Simulation summary

compound & space group & case & method & remark & result & measured \\
\hline
RbO & Immm & (100) surface, 8.3 Å film & TPSS & doubtful: it includes the strain energy of another functional's geometry & γ$_{surf}$ 0.35 J/m² & - \\
Cd2ZnS2Se & Imm2 & - & HSE06@PBE & - & calculated lowest direct bandgap 1.753 eV & - \\
α-N$_4$Si$_3$ & - & - & vdW-DF2 & doubtful: it includes the strain energy of another functional's geometry & E$_f$ -1.15 eV per atom & formation enthalpy = -850.9 kJ/mol, or -1.26 eV/atom (α) \\
Al$_2$InN$_3$ (11-20) surface & P3m1, no. 156 & 4.9 Å thin film & r2SCAN & - & ionization potential 5.11 eV & - \\
CdO$_3$Zn$_2$ & P3m1, no. 156 & neutral O vacancy defect (Vac$_{O}$) (next to 4 Zn), cell size N$_{atoms}$ = 24 & PBE & - & calculated largest gap near E$_F$ 0.333 eV; calculated gap between the highest occupied and lowest unoccupied levels 0.333 eV & - \\
InN$_4$SbSr$_2$ & C2/m, no. 12 & - & MACE-MPA-0 (machine-learned potential) & - & E$_f$ -0.21 eV per atom & - \\
ordered InSe$_{0.5}$S$_{0.5}$ & R3m, no. 160 & free-standing 2D crystal, 1L nanosheet & PBE+D3(BJ) & doubtful & ionization potential 6.09 eV & - \\
cubic CdTe (110) surface & - & 7.0 Å thin film & HSE06@PBE & - & CBM depth below vacuum 3.58 eV & CdTe (F-43m): electron affinity = 4.28 eV \\